[PET-MAD-S 1.6 (machine-learned potential)] Mo6GeSi (space group Pm-3, cubic): volume = 14.9 Å³/atom
[PBEsol+D3(BJ)] BeHgGeSe4 (space group I-4, tetragonal) (remark: doubtful: it includes the strain energy of another functional's geometry): formation energy = -0.32 eV/atom
[PET-OMat-S (machine-learned potential)] AlGa2As2Sb (space group P3m1, trigonal): bulk modulus = 53 GPa
[MACE-MPA-0 (machine-learned potential)] dititanium nitride (space group Cmcm, orthorhombic): formation energy = -1.30 eV/atom; vs measured: Ti2N (P42/mnm): formation enthalpy -397.4 kJ/mol (handbook value quoted as experimental)